rev-vdW-DF2 run on NdTe2Se (Cmcm) finished: V/N = 29.0 Å^3/atom; vs expt.: volume = 28.31 Å³/atom (diffraction)
r2SCAN meta-GGA run on Co4TlS4 (Cmmm) finished: V/N = 19.9 Å^3/atom
DFT (PBE) run on HfO2 (P4/nmm) finished: V/N = 10.5 Å^3/atom; vs expt.: HfO2 (P21/c): volume = 11.53 Å³/atom (diffraction)
r2SCAN meta-GGA run on MnMg2PBr3 (Pmm2) finished: V/N = 28.0 Å^3/atom
DFT (PBE) run on SnBaF6 (Fm-3m) finished: V/N = 24.3 Å^3/atom
r2SCAN meta-GGA run on OsCr3Li2O8 (R-3m) finished: V/N = 10.3 Å^3/atom
r²SCAN+U+rVV10 run on Mn7S2Cl10 (P-3m1) finished: V/N = 21.7 Å^3/atom
PBE0 run on MgHfO3 (R-3) finished: V/N = 11.5 Å^3/atom
r2SCAN meta-GGA run on TiFeCu2S4 (P-42m) finished: V/N = 20.3 Å^3/atom
r2SCAN meta-GGA run on Eu3CaCl4F4 (P4mm) finished: V/N = 18.9 Å^3/atom
r²SCAN+U+rVV10 run on KVWCl6 (P-6) finished: V/N = 27.9 Å^3/atom
r²SCAN+rVV10 run on LiReO2F4 (P-421m) finished: V/N = 11.8 Å^3/atom